r²SCAN+rVV10 run on CuHgBeAlTe4 (I-4) finished: average volume per atom = 27.4 Å3/atom
DFT (r2SCAN) run on magnesium aluminate spinel (#227) finished: average volume per atom = 9.4 Å3/atom [experiment: volume 9.45 Å³/atom (diffraction)]
DFT (r2SCAN) run on triclinic Sc2Zr5GeSe14 (#2) finished: average volume per atom = 26.5 Å3/atom
r²SCAN+rVV10 run on hexagonal Sr3AgAsTe2 (#194) finished: average volume per atom = 31.3 Å3/atom